Simulation summary

* CuMnO2 (P-1, triclinic), +2% uniaxial strain parallel to [100]: HSE maximum site-projected spin moment 3.782 μB, strain energy per atom 3.281 meV/atom, stress along the uniaxial loading direction (positive for tension) 4.864 GPa [lab value: unstrained CuMnO2 (triclinic, magnetically ordered, P-1): ordered moment = 3.05 μB (powder, for Mn, earlier neutron diffraction)]
* CoPtIr2Si4 (Pm, monoclinic): vdW-DF-cx density of states within about 0.2 eV of the Fermi energy 0.267 states/eV per atom
* VPdTe4 (Cm, monoclinic): HSE (remark: doubtful: it includes the strain energy of another functional's geometry) formation energy per atom -0.44 eV atom⁻¹
* VAg6In (P4/mmm, tetragonal): HSE (remark: not the ground state) magnetic moment per atom 0.44 μ_B/atom